DFT results

When SrHgO2 in R-3m is calculated with DFT-r2SCAN, the V/N is 20.2 Å³ per atom. In experiments on SrHgO2 (P3221), the volume is 20.14 Å³/atom (diffraction).
We ran r²SCAN+rVV10 on RbBaInI4 in Cc and found that its theoretical direct gap E_g^dir is 3.22 eV.